Q: What does PET-OMAD-S (machine-learned potential) give for monoclinic Pb2SeTe (space group P2/m)?
A: The average volume per atom is 30.9 A^3/atom.

Task: estimate the PET-OMat-S (machine-learned potential) result for orthorhombic CoTa5 (space group Cmmm).
Answer: average volume per atom 17.0 A^3/atom

Q: What does DFT (r2SCAN) give for orthorhombic PtFeCaSr3O8 (space group Amm2)?
A: The average volume per atom is 13.4 A^3/atom.

Task: estimate the PET-OMat-S (machine-learned potential) result for hexagonal Au2Nb (space group P6/mmm).
Answer: average volume per atom 17.5 A^3/atom
Experiment gives it a volume of 16.69 Å³/atom (diffraction).